DFT results

potassium monofluorocarbonate (KCO2F) (P1, triclinic) by DFT-r2SCAN -> V/N 16.0 A^3/atom
MoHfP (I4/mmm, tetragonal) by DFT-r2SCAN -> V/N 16.1 A^3/atom
NiYbH2 (P4/mmm, tetragonal) by DFT-r2SCAN -> V/N 10.2 A^3/atom
KPt2Se3 (R-3m) by r2SCAN+rVV10 -> V/N 24.9 A^3/atom
Li3CrO4 (Pmn21) by DFT-HSE06 -> V/N 10.4 A^3/atom
PbHgBa (P63/mmc, hexagonal) by r2SCAN+rVV10 -> V/N 34.4 A^3/atom
Cd2MgY2 (I4/mmm, tetragonal) by DFT-PBE -> V/N 25.6 A^3/atom
YCo4B4 (P42/nmc) by DFT-r2SCAN -> V/N 9.6 A^3/atom
RbClF2 (R-3m, rhombohedral) by DFT-r2SCAN -> V/N 25.8 A^3/atom
TiHfCl4 (Pmmn, orthorhombic) by r2SCAN+rVV10 -> V/N 20.0 A^3/atom
VCo2B (Pnma) by DFT-r2SCAN -> V/N 9.6 A^3/atom
SnCu2Br6 (R-3, rhombohedral) by optB86b-vdW -> V/N 27.2 A^3/atom
Be3Ni4Si3 (P3m1, trigonal) by DFT-r2SCAN -> V/N 10.9 A^3/atom
SnLu2C (P63/mmc, hexagonal) by r2SCAN+rVV10 -> V/N 20.2 A^3/atom
Rh2LaGe7 (Cmcm, orthorhombic) by DFT-r2SCAN -> V/N 19.9 A^3/atom
ReTl3O5 (I4mm, tetragonal) by DFT-r2SCAN -> V/N 18.2 A^3/atom
SnIn3Cu2 (Fmm2, orthorhombic) by DFT-r2SCAN -> V/N 19.7 A^3/atom
W2NaK3O8 (P-3m1, trigonal) by DFT-r2SCAN -> V/N 17.1 A^3/atom [measured: W2NaK3O8 (C2/c): volume = 17.39 Å³/atom (293 K, diffraction)]
AgLi5As2 (P-6m2, hexagonal) by DFT-HSE06 -> V/N 16.6 A^3/atom
AlGaHfSi (I-4m2, tetragonal) by DFT-r2SCAN -> V/N 16.1 A^3/atom
Mg26Ba3P6 (P4/mmm, tetragonal) by DFT-r2SCAN -> V/N 23.2 A^3/atom
Au2Sr3O4Cl2 (I4/mmm, tetragonal) by optB86b-vdW -> V/N 17.8 A^3/atom
D022 HfGa3 (I4/mmm) by DFT-r2SCAN -> V/N 16.8 A^3/atom [measured: volume = 17.01 Å³/atom (diffraction)]
ZnC2PH6F (P21/c, monoclinic) by r2SCAN+rVV10 -> V/N 10.4 A^3/atom